Calculated properties

Within DFT-r2SCAN, Cu2SiS3 (Cmc2_1, #36) is found to have a heat of formation of -0.55 eV/atom.
Ti2RuAl (Fm-3m, #225) was studied in DFT-r2SCAN, where its heat of formation equals -0.48 eV/atom.
Within DFT-r2SCAN, Zn3MoN4 (Pmn2_1, #31) is found to have a heat of formation of -0.36 eV/atom.
Rb2NaP (P63/mmc) was studied in r2SCAN+rVV10, where its heat of formation equals -0.37 eV/atom.
elemental gadolinium (Gd) (P6/mmm, #191) was studied in DFT-PBE, where its heat of formation equals 0.05 eV/atom.
Cr3MoO8 (P2_1/c, #14) was studied in r2SCAN+U, where its heat of formation equals -2.14 eV/atom.
LaTeI (Pmmn, #59) was studied in r2SCAN+D4, where its heat of formation equals -1.79 eV/atom.
CuCo2O3 (P3m1) was studied in DFT-HSE06, where its heat of formation equals -1.15 eV/atom.
Within DFT-PBE, Ta5Al3C (P6_3/mcm, #193) is found to have a heat of formation of -0.35 eV/atom.
Within r2SCAN+U, ThUF9 (P422) is found to have a heat of formation of -3.99 eV/atom.
Within DFT-r2SCAN, Ni2CoSe4 (C2/m, #12) is found to have a heat of formation of -0.31 eV/atom.
Within r2SCAN+D4, SbB3O6 (C2, #5) is found to have a heat of formation of -2.17 eV/atom.
Hf2WCoB4 (Immm, #71) was studied in DFT-PBE, where its heat of formation equals -0.44 eV/atom.
Within r2SCAN+U+rVV10, CrV2F6 (P2_1/c, #14) is found to have a heat of formation of -2.87 eV/atom.
Within DFT-r2SCAN, Ca2YNi (Cmcm) is found to have a heat of formation of -0.17 eV/atom.
NH4PBr4 (P-1, #2) was studied in r2SCAN+D4, where its heat of formation equals -0.49 eV/atom.
Cs2SrMgBi2 (Pmc2_1, #26) was studied in r2SCAN+rVV10, where its heat of formation equals -0.74 eV/atom.
ZrMnGe (Pnma, #62) was studied in DFT-PBE, where its heat of formation equals -0.58 eV/atom.
RbCuCl3 (C2/c) was studied in DFT-r2SCAN, where its heat of formation equals -1.38 eV/atom.
Within DFT-PBE, Y2NiAs2 (P6_3/mmc, #194) is found to have a heat of formation of -1.26 eV/atom.
Within DFT-r2SCAN, Y4Pt7Ge6 (Im-3m) is found to have a heat of formation of -1.00 eV/atom.
Within DFT-r2SCAN, Ta3NbCoOs3 (R-3m, #166) is found to have a heat of formation of -0.27 eV/atom.
MgBe3Se4 (I-42m, #121) was studied in r2SCANh, where its heat of formation equals -1.05 eV/atom.
La4Mn2P2O5 (R-3m, #166) was studied in DFT-PBE, where its heat of formation equals -2.45 eV/atom.
BeSbF5 (P1, #1) was studied in r2SCAN+rVV10, where its heat of formation equals -2.92 eV/atom.
NaGdSiS4 (Pnma) was studied in DFT-HSE06, where its heat of formation equals -1.46 eV/atom.
o-lithium manganese dioxide was studied in r2SCANh, where its heat of formation equals -2.21 eV/atom. In experiments on LiMnO2 (Pmmn), the formation enthalpy is -839.4 kJ/mol (powder, 300 K).
Cs2PbSnI6 (Fm-3m, #225) was studied in r2SCAN+rVV10, where its heat of formation equals -1.09 eV/atom.
Within r2SCAN+U, Cs3V7O16 (Cm, #8) is found to have a heat of formation of -2.46 eV/atom.
Cs2Si2S5 (P21/m) was studied in HSEsol, where its heat of formation equals -1.14 eV/atom.
Within DFT-r2SCAN, LiSn (R-3m) is found to have a heat of formation of -0.30 eV/atom. As measured, LiSn (ζ) has a formation enthalpy of -70.2 kJ/mol.
LuSiF7 (P21) was studied in DFT-r2SCAN, where its heat of formation equals -3.85 eV/atom.